DFT results

r2SCAN+rVV10 predicts that Co3AsP (P21/m, #11) has a mean atomic volume of 13.2 A^3/atom.
r2SCAN+rVV10 gives Hg5GaP2O (P-1) a heat of formation of -0.41 eV per atom.
DFT-r2SCAN predicts that PtHg (P4/n) has a heat of formation of 0.01 eV per atom. In the lab, PtHg (P4/mmm) shows a formation enthalpy of -18.4 kJ/mol (quoted).
DFT-r2SCAN gives RbKLiAlF6 (Pnma, #62) a net spin moment of 0.00 μB per atom.
r2SCAN+rVV10 gives CoSb2Te5 (P-3, #147) a net spin moment of 0.00 μB per atom.
r2SCAN+rVV10 predicts that LaGaTe3 (Pnma) has a heat of formation of -1.05 eV per atom.
DFT-r2SCAN gives YVSi (P4/nmm, #129) a net spin moment of 0.20 μB per atom.
DFT-r2SCAN predicts that Sc2SiAs (Cmcm, #63) (spin polarisation off) has a bulk modulus B of 95 GPa.
r2SCAN+rVV10 predicts that GaCrMoTe4 (R3m, #160) has a density ρ of 6.69 g cm⁻³, a decomposition energy ΔEd (compound minus competing phases) of 70 meV per atom, a cohesive energy of the solid of 3.57 eV per atom and an electronic DOS g(EF) of 0.28 per eV per atom.
r2SCAN+rVV10 predicts that ZnGa2O2 (P21/c, #14) has a net spin moment of 0.00 μB per atom.
r2SCAN+rVV10 gives La2MgPtSe5 (P21/c) a density ρ of 6.77 g cm⁻³, a decomposition energy ΔEd (compound minus competing phases) of 68 meV per atom and a cohesive energy of the solid of 4.98 eV per atom.
DFT-r2SCAN gives Cu4ZnO3 (P1) a computed smallest direct gap of 0.37 eV.
DFT-r2SCAN predicts that Cr3SnS8 (R-3m, #166) has a heat of formation of -0.65 eV per atom.
DFT-r2SCAN predicts that K4FeTe3 (P1, #1) (remark: the magnetic order is undecided) has a net spin moment of 0.12 μB per atom.
r2SCAN+U gives ordered Zr0.5Ti0.5O2 (P-1, #2) a heat of formation of -3.53 eV per atom. When ZrTiO4 (Pbcn) is measured, the formation enthalpy is -2024.1 kJ/mol (298 K).
DFT-r2SCAN gives La3Mg3PdGe2 (P-62m, #189) a computed band gap of 0.00 eV.
r2SCAN+D4 gives Zr3As2Se4 (Immm, #71) a heat of formation of -1.37 eV per atom.
r2SCAN+U+rVV10 gives TiAsO3 (C2, #5) a computed band gap of 0.00 eV.
r2SCAN+rVV10 predicts that LiZrON (Pmmn, #59) has a net spin moment of 0.00 μB per atom.
DFT-r2SCAN gives Zr4BN3 (Pm-3m, #221) a rigidity modulus of 159 GPa and a modulus of elasticity of 390 GPa.
DFT-r2SCAN predicts that FeF3 (P6/mmm, #191) has a density ρ of 3.03 g cm⁻³, a decomposition energy ΔEd (compound minus competing phases) of 20 meV per atom and a cohesive energy of the solid of 4.43 eV per atom. Experimentally, FeF3 (R-3c) has a density of 3.52 g/cm³ (293 K) and a cohesive energy of 4.25 eV per atom (heats of formation).
r2SCAN+rVV10 predicts that GeB2Se5 (C2, #5) has a net spin moment of 0.00 μB per atom.
DFT-r2SCAN gives FeCo8Ir3B4 (Pm) a rigidity modulus of 73 GPa and a modulus of elasticity of 200 GPa.
DFT-r2SCAN gives Co3WN5 (P3m1, #156) (remark: the magnetic order is undecided) a maximum local magnetic moment of 1.54 μ_B, a μ_0M_s of 0.37 T, a magnitude of the spin polarization at the Fermi level of 24 % and a min(E_non-FM) − EFM of 0.7 meV per magnetic atom.
DFT-HSE06 predicts that MnO2 (P-31m) has a computed smallest direct gap of 2.20 eV. In experiments on MnO2 (pyrolusite, P42/mnm), the band gap is 0.25 eV.
r2SCAN+U gives NaFeCr2O8 (C2/m) a maximum local magnetic moment of 3.99 μ_B, a μ_0M_s of 0.00 T and a min(E_non-FM) − EFM of -7 meV per magnetic atom.
DFT-r2SCAN predicts that ThFe2 (P63/mmc, #194) has a mean atomic volume of 17.7 A^3/atom. As measured, ThFe2 (I4/mmm) has a volume of 26.69 Å³/atom (diffraction).
DFT-r2SCAN predicts that TiWC2 (P63/mmc, #194) has a mean atomic volume of 10.4 A^3/atom.
r2SCAN+rVV10 gives NiAu2As2 (P2/m, #10) a mean atomic volume of 16.7 A^3/atom.
DFT-r2SCAN predicts that Ga2AlB3 (P-3m1, #164) has a density ρ of 4.85 g cm⁻³, a decomposition energy ΔEd (compound minus competing phases) of 139 meV per atom, a cohesive energy of the solid of 4.54 eV per atom and an electronic DOS g(EF) of 0.20 per eV per atom.
r2SCAN+rVV10 predicts that AlSiO2(BO3) (P-1, #2) has a heat of formation of -2.97 eV per atom.
r2SCAN+U+rVV10 predicts that TiMoF8 (P-3, #147) has a mean atomic volume of 14.8 A^3/atom.